Calculated properties

According to PET-OMAD-S+D3(BJ) (machine-learned potential), BiSbSTe$_{2}$ [R3m] has a formation energy of -0.28 eV per atom.
According to PBE, spinel NiIn$_{2}$O$_{4}$ (remark: doubtful: it includes the strain energy of another functional's geometry) has a formation energy of -1.16 eV per atom.
At the WC level, ZnInGaTe$_{4}$ [I$\bar{4}$] shows a formation energy of -0.33 eV per atom.
According to r2SCAN, Hf$_{3}$ScN$_{4}$ [Pm$\bar{3}$m] has a formation energy of -2.01 eV per atom.
At the PET-OMat-S (machine-learned potential) level, Cs$_{2}$PbCdBr$_{6}$ [P4/mmm] shows a formation energy of -1.41 eV per atom.
At the PBE level, Ti$_{3}$Nb$_{2}$C$_{2}$N$_{3}$ [Imm2] (remark: doubtful: it includes the strain energy of another functional's geometry) shows a formation energy of -1.20 eV per atom.
Experimentally, RuAl (Pm-3m) has a formation enthalpy of -0.6431 eV/atom (powder, direct synthesis calorimetry). At the PBE level, B2 RuAl [Pm-3m] (remark: doubtful: it includes the strain energy of another functional's geometry) shows a formation energy of -0.64 eV per atom.
At the LDA level, ScInN$_{2}$ [P4/mmm] shows a formation energy of -1.10 eV per atom.
According to PBE+D3(BJ), Bi$_{2}$Sb$_{2}$Se$_{3}$Te$_{3}$ [C2/m] has a formation energy of -0.25 eV per atom.
According to PET-OMAD-S (machine-learned potential), GeSi$_{3}$C$_{3}$Sn [Pm] (remark: doubtful: it relaxed to a cell whose proportions differ from the given one's by over 8%) has a formation energy of 0.25 eV per atom.
At the rev-vdW-DF2 level, Hf$_{2}$ZrSSe$_{5}$ [Cm] shows a formation energy of -1.43 eV per atom.
At the SevenNet-0 (machine-learned potential) level, SnGe$_{2}$SiO$_{8}$ [C2] shows a formation energy of -1.88 eV per atom.
According to LDA, Pb$_{2}$Ge$_{2}$SeS$_{2}$Te$_{3}$ [Cm] has a formation energy of -0.15 eV per atom.
According to PBE, CdZnTe$_{2}$ [P3m1] has a formation energy of -0.44 eV per atom.
At the MACE-MPA-0 (machine-learned potential) level, ScInAl$_{2}$N$_{4}$ [Imma] shows a formation energy of -0.96 eV per atom.
Measurements on MgGeO3 (phase not stated) find a formation enthalpy of -1208.3 kJ/mol (298 K). At the PBE level, MgGeO$_{3}$ ilmenite shows a formation energy of -2.10 eV per atom.
At the PET-MAD-S 1.6 (machine-learned potential) level, TaNbSe5 [P2/m] shows a formation energy of -0.52 eV per atom.
According to LDA, Bi$_{4}$SeS$_{3}$Cl$_{4}$ [Pm] (remark: doubtful: it includes the strain energy of another functional's geometry) has a formation energy of -0.78 eV per atom.
According to r2SCAN, CdSnSi$_{2}$O$_{7}$ [C2] has a formation energy of -2.44 eV per atom.
According to MACE-MPA-0 (machine-learned potential), Ta$_{3}$Nb$_{3}$AsP$_{5}$ [Cm] has a formation energy of -0.86 eV per atom.
At the LDA level, TiGe$_{3}$O$_{8}$ [Imm2] shows a formation energy of -2.15 eV per atom.
As measured, Cs2O (R-3m) has a formation enthalpy of -345.9 kJ/mol (298 K, thermochemical tables). At the SevenNet-0+D3(BJ) (machine-learned potential) level, anti-CdCl2-type Cs$_{2}$O shows a formation energy of -1.11 eV per atom.
At the PBE level, Co$_{2}$PdNiGe$_{4}$ [Pm] (remark: doubtful: it includes the strain energy of another functional's geometry) shows a formation energy of -0.28 eV per atom.
At the PW91 level, In$_{2}$GaSb$_{3}$ [Imm2] shows a formation energy of -0.14 eV per atom.